Calculated properties

InSiTe3 (P-31m) was studied in r2SCAN+D3(BJ) (remark: without LO-TO splitting), where its highest-frequency Γ mode without LO–TO splitting equals 490 cm⁻¹.

Within DFT-PBEsol, D022 VPt3 (I4/mmm) (+3% biaxial strain in the (100) plane) (remark: without LO-TO splitting) is found to have a highest-frequency Γ mode without LO–TO splitting of 180 cm⁻¹.

Within DFT-r2SCAN, In4PtIrSr2 (Amm2, #38) (remark: without LO-TO splitting) is found to have a highest-frequency Γ mode without LO–TO splitting of 156 cm⁻¹.

Within MACE-MPA-0 (machine-learned potential), CuAgCoTi (F-43m, #216) (remark: without LO-TO splitting) is found to have a highest-frequency Γ mode without LO–TO splitting of 217 cm⁻¹.

MoTaNb2 (C2/m, #12) was studied in PET-MAD-S 1.6 (machine-learned potential) (remark: without LO-TO splitting), where its highest-frequency Γ mode without LO–TO splitting equals 189 cm⁻¹.

Within DFT-HSE06, MgYAu4 (F-43m) (remark: without LO-TO splitting) is found to have a highest-frequency Γ mode without LO–TO splitting of 214 cm⁻¹.

NiCu4Al5 (P4/mmm) was studied in DFT-PBEsol (remark: without LO-TO splitting), where its highest-frequency Γ mode without LO–TO splitting equals 370 cm⁻¹.

nickel monosilicide (NiSi) (Immm, #71) was studied in DFT-r2SCAN (remark: without LO-TO splitting), where its highest-frequency Γ mode without LO–TO splitting equals 505 cm⁻¹. In experiments on NiSi (Pnma), the highest zone-centre phonon is 398 cm⁻¹ (film, Raman scattering at room temperature).

SrRaBr4 (R-3m, #166) (ε_biax = +2% in the (0001) plane) was studied in DFT-r2SCAN (remark: without LO-TO splitting), where its highest-frequency Γ mode without LO–TO splitting equals 123 cm⁻¹.

Mo3Ni2 (C2/m) was studied in EAM (force field) (remark: without LO-TO splitting), where its highest-frequency Γ mode without LO–TO splitting equals 268 cm⁻¹.

Within WC, CoMnTiGe (F-43m, #216) (remark: without LO-TO splitting) is found to have a highest-frequency Γ mode without LO–TO splitting of 287 cm⁻¹.

Within DFT-HSE06, ZrCo2P2 (P-3m1) (at 4.5 GPa) (remark: without LO-TO splitting) is found to have a highest-frequency Γ mode without LO–TO splitting of 433 cm⁻¹.